Computed values

GGA-PBEsol gives trigonal GaBPSb (P3m1) a polycrystalline transverse sound velocity of 3.575 km s⁻¹ and a Debye characteristic temperature from elastic data of 441.0 K.

GGA-PBEsol gives antifluorite dipotassium selenide (Fm-3m) a Voigt–Reuss–Hill shear modulus of 8.77 GPa, an aggregate Young's modulus Y (VRH) of 22.54 GPa, a single-crystal elastic constant C11 of 30.86 GPa, a single-crystal elastic constant C12 of 10.81 GPa and a single-crystal elastic constant C44 of 8.02 GPa.

LDA predicts that tetragonal ordered Mg0.5Zn0.5Te (P-4m2) has a Voigt–Reuss–Hill shear modulus of 16.77 GPa, an aggregate Young's modulus Y (VRH) of 44.85 GPa, a highest Γ-point phonon frequency of the simulation cell of 281.3 1/cm, an enthalpy of mixing ΔH_mix from the F-43m end members ZnTe and MgTe of 20.78 meV atom⁻¹, a Poisson's ratio (Hill) of 0.337 and a longitudinal acoustic velocity (polycrystalline average) of 3.764 km s⁻¹.

LDA predicts that orthorhombic iron disulphide (at 5 GPa) has a cell volume per atom of 12.4 Å³/atom. As measured, FeS2 (Pnnm) at ambient pressure has a volume of 13.61 Å³/atom (diffraction).